At the vdW-DF3-opt2 level, rock-salt AgCl in Fm-3m shows a longitudinal speed of sound of 3.33 km/s, a transverse speed of sound of 1.19 km/s and a Debye temperature of 141 K. In the lab, it shows a longitudinal speed of sound of 3.114 km/s (rock salt, 295 K, Hill average of single-crystal elastic constants, ultrasonic pulse), a transverse speed of sound of 1.194 km/s (rock salt, 293 K, Hill average of single-crystal constants, ultrasonic pulse) and a Debye temperature of 183 K (298 K, calorimetric, fitted to room-temperature data). At the rVV10 level, Mn3Sn in P63/mmc shows a bulk modulus of 144 GPa. When it is measured, the bulk modulus is 64.5 GPa (hexagonal kagome, antiferromagnetic, single crystal, 300 K, resonant ultrasound spectroscopy). According to AM05, rock-salt EuS in Fm-3m (remark: the same as without the splitting, since it is a metal in AM05) has a highest phonon at Γ with LO-TO splitting of 216 cm⁻¹. When it is measured, the zone-centre LO phonon is 278 cm⁻¹ (cubic, 2 K, IR measurement). At the revPBE+D3 level, UN in Fm-3m shows a lattice constant a of 4.814 Å. When UN (Fm-3m) is measured, a = 4.889 Å (polycrystal, 92.2% dense, X-ray diffraction). According to r2SCAN+D3, Sc5Ge3 in P63/mcm has a lattice constant a of 7.896 Å and a lattice constant c of 5.854 Å. In the lab, it shows a = 7.939, c = 5.883 Å (Mn5Si3 type, x-ray diffraction). According to r2SCAN+D3, LiN3 in C2/m has a bulk modulus of 42 GPa. Experiment gives it a bulk modulus of 19.1 GPa (equation of state). At the MS2 level, NaCl-type RbBr shows a theoretical band gap of 4.89 eV. In experiments on RbBr (Fm-3m), the band gap is 7.2 eV (rock salt, mostly low-temperature values). According to PBE+D3, GdMnO3 in Pnma has a longitudinal speed of sound of 5.71 km/s, a transverse speed of sound of 2.84 km/s and a Debye temperature of 418 K. Experiment gives it a Debye temperature of 474 K (orthorhombic, 300 K).